lautite (CuAsS) in Pnma, No. 62 (ε$_{biax}$ = +0.5% in the (010) plane) was studied in r2SCAN meta-GGA, where its cell parameter a equals 11.39 Å, its b-axis length equals 3.756 Å, its unit cell dimension c equals 5.436 Å, its theoretical density equals 4.869 g/cm3, its average nearest-neighbor distance equals 2.275 Å and its minimum first-shell distance around S equals 2.271 Å. As measured, CuAsS (Pnma) has a = 11.356, b = 3.754, c = 5.453 Å (diffraction, on the paper's own axes). As measured, unstrained CuAsS (lautite, Pna21) has a density of 4.9 g/cm³.